DFT results

## SnRu4Sc3(110) slab in Im-3m, cubic
r2SCAN meta-GGA results
surface energy: 2.03 J/m2

## ZrBi6Te5 in P-3m1, trigonal
r2SCAN+rVV10 results
shear modulus: 17 GPa
Young's modulus: 42 GPa

## NiFe2(116) slab in I4/mmm, tetragonal
r2SCAN meta-GGA results
work function: 4.23 eV

## Li2Ge3B12 in P42/mmc, tetragonal
r2SCAN meta-GGA results
volume: 9.6 Å³/atom

## AuSbTe in P-1
r2SCAN+rVV10 results
formation energy: -0.11 eV/atom

## CuLi2Sb in F-43m, cubic
HSEsol results
formation energy: -0.53 eV/atom

## BiSnCs(101) slab in P-4m2, tetragonal
r2SCAN meta-GGA results
remark: may be polar
surface energy: 0.17 J/m2

## GaSiAsSe in R3m, rhombohedral
r2SCAN+D4 results
formation energy: -0.38 eV/atom

## ScNbO4 in P21212
r2SCAN meta-GGA results
shear modulus: 82 GPa
Young's modulus: 215 GPa

## PbYDy2B(110) slab in P4/mmm, tetragonal
r2SCAN meta-GGA results
work function: 2.43 eV

## NbTa3Cu2O11 in Cc, monoclinic
r2SCAN+U results
formation energy: -2.67 eV/atom

## VLiO2 in I41/amd, tetragonal
r2SCAN meta-GGA results
volume: 8.5 Å³/atom

## hexagonal GaTe in P63/mmc
HSE06+D3 results
volume: 28.8 Å³/atom
observed: GaTe (C2/m): volume = 29.94 Å³/atom (diffraction)

## ReNd2C2 in Pnma, orthorhombic
r2SCAN meta-GGA results
remark: 4f moments left out
magnetic moment: 0.00 μB/atom

## PtSiS3 in C2/m, monoclinic, wavelength: 355, thickness: 2000, diameter: 50, bias: 3, gap: HSE06, bands: semilocal
HSE06, with r2SCAN's spin-orbit correction results
calculated band gap in the photodiode: 2.65 eV

## AgNa3Te2 in Ibam, orthorhombic
HSE06 hybrid DFT results
calculated band gap: 2.88 eV

## Be4ZnO5 in P21, monoclinic
r2SCAN meta-GGA results
volume: 7.7 Å³/atom

## Ga4Mg7Ba2K2F24(110) slab in Fd-3m, cubic
r2SCAN meta-GGA results
surface energy: 0.64 J/m2

## PaNdO4 in I41/amd, tetragonal
r2SCANh results
remark: without LO-TO splitting
highest zone-center phonon: 652 cm-1

## Sc4Ca2SiS5 in P2/m, monoclinic
r2SCAN meta-GGA results
bulk modulus: 83 GPa

## Cd2MgSb2 in P42/nmc, tetragonal
r2SCAN+rVV10 results
formation energy: -0.19 eV/atom

## TiMnSiO5 in P-1, triclinic
r2SCAN+U results
calculated band gap: 2.53 eV

## (OF2)(PF5) in P-1
r2SCAN+rVV10 results
formation energy: -1.89 eV/atom

## LiCuAsP3 in Pc
r2SCAN+rVV10 results
bulk modulus: 61 GPa